DFT results

Compound & Symmetry & Case & Functional & Remark & Result & lab value \\
\hline
rhombohedral RbLi2YCl6 & #148 & - & TASK & doubtful & electron band mass 3.11 mₑ & - \\
rhombohedral yttrium monochloride (YCl) & #166 & - & PET-OMAD-S (machine-learned potential) & - & softest optical mode frequency at q = 0 (negative if unstable) 49.54 cm^-1 & - \\
rhombohedral Cd2Sc3InO8 & #166 & (0001)-plane biaxial strain: -1.2% & r2SCAN meta-GGA & - & softest optical mode frequency at q = 0 (negative if unstable) 106.9 cm^-1; average ε_∞ 4.191; long-wavelength index of refraction (isotropic average) 2.047; linear birefringence (e-ray index minus o-ray index) 0.027 & - \\
tetragonal Ca2AuAl7 & #99 & - & DFT (PBEsol) & - & formation energy -0.36 eV/atom & - \\
Rh2NiAl3 & P4/mmm & - & optB88-vdW & - & mean atomic volume 13.0 Å³/atom & - \\
rhombohedral SrCaCuGa & #160 & - & MS-B86bl & doubtful: it includes the strain energy of another functional's geometry & formation energy -0.25 eV/atom & - \\
trigonal MgZn2O3 & #164 & - & AK13 & - & calculated band gap 2.93 eV & MgZn2O3 (alloy, P63mc): band gap 3.99 eV (film, optical transmission) \\
monoclinic Mg2AlGaAs2O2 & #7 & - & DFT-LDA & - & mixing enthalpy with respect to Pca21 MgGaAsO and Pca21 MgAlAsO 0.734 meV atom⁻¹; harmonic mean of the directional hole effective masses 1.165 mₑ & - \\
rhombohedral In4Al3As2Sb5 & #160 & - & r2SCAN meta-GGA & - & formation energy -0.28 eV/atom & - \\
tetragonal Ir5Al4Ge & #123 & uniaxial strain ∥ [110]: +1% & HISS & doubtful & DOS within ~0.2 eV of E_F 0.184 states/eV per atom & - \\
cubic MgScCuSn & #216 & constrained to the MgScPdSn lattice & PET-OMAD-S (machine-learned potential) & - & softest optical mode frequency at q = 0 (negative if unstable) 81.36 cm^-1 & - \\
rhombohedral B2AsSb & #160 & - & r2SCAN meta-GGA & - & calculated smallest valence-to-conduction band gap at the same k-point 1.556 eV & - \\
SrPd2In & P63/mmc & +1% uniaxial strain along [11-20] & HSE06 hybrid DFT & - & softest optical mode frequency at q = 0 (negative if unstable) 35.12 cm^-1 & - \\
orthorhombic Cd3S2Te & #44 & - & evGW@r²SCAN & - & calculated smallest valence-to-conduction band gap at the same k-point 1.767 eV & - \\
tetragonal Ir3Ge & #140 & - & DFT (PBEsol) & - & elastic stiffness c33 500.3 GPa; elastic stiffness c44 113.0 GPa; Poisson's ratio (Hill) 0.325; polycrystalline P-wave velocity 5.022 km s⁻¹; v_t (polycrystal) 2.557 km s⁻¹; Debye temperature (elastic) 352.6 K & - \\
trigonal MgHgZnSe3 & #156 & - & r²SCAN+D4 & doubtful & average ε_∞ 6.962; long-wavelength index of refraction (isotropic average) 2.639 & - \\
wurtzite beryllium telluride & - & at 2 gigapascals & DFT (PBEsol) & - & mean atomic volume 21.4 Å³/atom & - \\
Ag2CdTiS2Se2 & Fmm2 & - & DFT (PBEsol) & - & harmonic mean of the directional hole effective masses 0.793 mₑ & - \\
TaNbO2Br4I2 & Cm & +1.6% uniaxial strain along [001] & r²SCAN+D3(BJ) & - & strain energy per atom 0.359 meV atom⁻¹; uniaxial tensile stress (negative in compression) 0.245 GPa & - \\
trigonal Cu2Al3 & #164 & shear strain of +2.4% between the [11-20] and [0001] directions & r2SCAN meta-GGA & - & softest optical mode frequency at q = 0 (negative if unstable) 129.6 cm^-1 & - \\
triclinic Sn3As2SeS5 & #1 & +1% (010) biaxial strain, out-of-plane dimension fixed & DFT (PBEsol) & - & softest optical mode frequency at q = 0 (negative if unstable) 36.83 cm^-1 & - \\
triclinic K2Sn2Se5S & #1 & - & AK13 & - & calculated smallest valence-to-conduction band gap at the same k-point 1.919 eV & - \\
BaSrO2 & Pmma & - & r2SCAN meta-GGA & - & mean atomic volume 18.9 Å³/atom & - \\
hexagonal NaCaAt3 & #194 & at 1 gigapascals & optB88-vdW & - & mean atomic volume 44.5 Å³/atom & - \\